Crystal, Symmetry, System, Theory, Remark, Result, measured
barium peroxide, "Immm, #71", -, MS2, -, V/N 18.5 Å³/atom, BaO2 (I4/mmm): volume = 16.33 Å³/atom (diffraction)
CuAu-ordered copper indium diselenide, -, -1.5% biaxial strain in the (001) plane, DFT (PBEsol), without LO-TO splitting, highest-frequency Γ mode without LO–TO splitting 213 cm⁻¹, unstrained CuInSe2 (I-42d): highest zone-centre phonon = 212 cm⁻¹ (unpolarised far-infrared reflectivity)
strontium stannate, "R-3c, #167", -, WC, -, V/N 13.5 Å³/atom, SrSnO3 (Pnma): volume = 13.07 Å³/atom (diffraction)
Au3Cd, Pm-3m, -, hybrid DFT (HSE06), -, calculated band gap Eg 0.00 eV, -